First-principles data

According to HSE06@PBE, V$_{O}^{0}$ (site 3 of 4) in ordered Cd$_{0.25}$Zn$_{0.75}$O (space group P3m1) (supercell size: 32 atoms) has a computed largest energy gap near the Fermi level of 1.337 eV and a computed energy gap between occupied and unoccupied states of 1.337 eV. In the lab, Cd0.25Zn0.75O (alloy, P63mc) shows a band gap of 2.46 eV (film, near-band-edge luminescence).